Compound & Space group & Case & Functional & Remark & Result & observed \\
\hline
monoclinic Cd2 S3 Se3 Zn4 & Pm & point defect In_{Zn} (site 1 of 4), site fraction 1/8 & DFT-r2SCAN & - & substitution energy 1.56 eV & - \\
NiAs-type BaO & P63/mmc & - & DD-r2SCANH & - & theoretical widest gap near the Fermi level 4.704 eV; theoretical gap between filled and empty levels 4.704 eV & BaO (Fm-3m): band gap = 3.9 eV \\
delafossite silver indium oxide & - & (10-10) surface plane, 3.8 Å thick film & DFT-PBEsol & - & work function 5.31 eV & - \\
tetragonal Nb4 Ta5 Zr1 & P4/mmm & - & DFT-r2SCAN & - & density of states within about 0.2 eV of the Fermi level 1.350 states/eV per atom & - \\
Ga3 Rh1 Sn2 Y3 & - & film, in (10-10) orientation,, approximately 12 Å thick, indexed in the ordered unit cell, with Pb on the outermost Sn sites & DFT-PBEsol & - & mean distance to the nearest neighbour 2.753 Å; height between the outermost atoms 10.96 Å; distance from a replaced site to the nearest atom of the rest of the film 3.010 Å & - \\
monoclinic Al1 As2 Ga5 N4 & Cm & neutral point defect V_{Ga} (site 3 of 5), 36-atom supercell, elemental reference states & r2SCAN+rVV10 & - & formation energy 3.22 eV & - \\
WTi2SiC4 & P3m1 & (11-20) surface, 4.8 Å film & DFT (LDA) & - & ionization potential 4.21 eV & - \\
cubic Ga2 N1 Ti3 & P4_132 & point defect P_{N}, site fraction 1/4 & optB88-vdW & - & density of states within about 0.4 eV of the Fermi level 0.678 states/eV per atom & - \\
tetragonal Fe8 Zn1 & I4/mmm & - & PET-OMat-S (machine-learned potential) & - & bulk modulus 118 GPa & - \\
MnTiF6 & Fm-3m & - & WC & - & hole mass (harmonic mean over directions) 1.581 m_e; largest spin moment on one atom 4.447 μB & - \\
hexagonal Ca1 In2 La1 Pt4 & P-6m2 & point defect Pd_{Pt} (next to 3 Ca, 3 In, 1 La and 4 Pt), site fraction 1/16 & r2SCAN+rVV10 & - & density of states within about 0.4 eV of the Fermi level 0.407 states/eV per atom & - \\
tetragonal Au4 Ni1 Y5 & P4/mmm & (110) surface plane, 7.5 Å thick film & DFT-r2SCAN & - & theoretical band gap 0.00 eV & - \\
trigonal Ba3 Fe1 O9 Sn2 & P-3m1 & neutral point defect V_{Ba} (site 1 of 2), 30-atom supercell, elemental reference states & DFT-HSE06 & doubtful: it includes the strain energy of another functional's geometry & formation energy 10.32 eV & - \\
B1 cesium fluoride & - & - & WC & - & theoretical band gap 5.49 eV & band gap = 9.9 eV \\
tetragonal Ir8 Mg1 & I4/mmm & (100) surface plane, 8.2 Å thick film & HSEsol & - & work function 4.73 eV & - \\
Al5P3As2 & Cm & (010) surface, 3.9 Å film & DFT-r2SCAN & - & ionization potential 6.13 eV & - \\